Simulation summary

- LaPd (space group Pnma), Zr substituting for La, 25% Zr: TM density of electronic states g(E) within roughly 0.4 eV on either side of the Fermi level 0.805 states/eV per atom
- wadsleyite (Mg2SiO4) (space group Imma), Mo substituting for Mg (site 2 of 3), 1 in 16: DFT-HSE06 lattice constant a 5.761 Å, unit-cell parameter b 11.41 Å, c lattice constant 8.278 Å, mean dopant–neighbour distance over the 6 closest atoms 2.177 Å, ΔV$_{atom}$/V$_{atom}$ 1.128 %
- LuAg$_{4}$ (space group I4/m): PET-OMat-S (machine-learned potential) V/N 19 Å³ per atom [experiment: volume = 18.50 Å³/atom (diffraction)]
- VFePt2 (space group Pmmn): DFT-r2SCAN (remark: doubtful) V/N 14 Å³ per atom
- Ag$_{2}$SnSe$_{3}$ (0 1 0) (space group Imm2), 18.9 Å thick layer: HLE17 valence band maximum below the vacuum level 6.4 eV
- SrIrZnSn (space group R3m), substitutional indium on the tin site, 1 of 8 replaced: r²SCAN+rVV10 energy of substitution 0.4 eV
- MnB$_{2}$TiO$_{6}$ (space group R-3), neutral hydrogen interstitial, supercell of 40 atoms: DFT-r2SCAN largest displacement of a host atom 0.251 Å
- Cu3CoSe4 (space group P-43m): DFT-PBEsol lattice constant a 5.441 Å, crystallographic density D$_{x}$ 5.829 g/cm³, nearest-neighbor distance averaged over all atoms 2.346 Å, mean Cu–neighbor distance (4 nearest neighbors) 2.352 Å
- NaCl-type NaH (0 0 1), 9.6 Å thick layer: HSE06@PBE valence band maximum below the vacuum level 4.9 eV
- B$_{5}$N$_{3}$As$_{2}$ (space group Cm): MACE-MPA-0 (machine-learned potential) (remark: doubtful: it relaxed to a cell whose proportions differ from the given one's by over 8%) heat of formation -0.2 eV/atom
- L12 NbRu$_{3}$, substitutional cadmium on the niobium site, 1 of 8 replaced: DFT-HSE06 density of electronic states g(E) within roughly 0.4 eV on either side of the Fermi level 0.873 states/eV per atom
- Sr$_{2}$CaIr (space group Pnma), substitutional cobalt on the iridium site, 1 of 8 replaced: r²SCAN+rVV10 energy of substitution 2.3 eV
- BaSrIn4P4 (space group P2/m): r²SCAN+D3(BJ) (remark: doubtful: it includes the strain energy of another functional's geometry) heat of formation -0.8 eV/atom
- Ag$_{4}$Cu$_{3}$ (1 0 0) (space group I4mm), 4.2 Å thick layer: DFT-PBEsol density of electronic states g(E) within roughly 0.2 eV on either side of the Fermi level 0.303 states/eV per atom
- Mg7Ga4 (space group P-6m2), Pb substituting for Ga (11-fold site), 1 in 12: sX-LDA density of electronic states g(E) within roughly 0.4 eV on either side of the Fermi level 0.301 states/eV per atom
- C$_{16}$N$_{8}$H$_{48}$Br$_{3}$Cl (space group P1): DFT-r2SCAN θ$_{D}$ from the mean sound velocity 304.6 K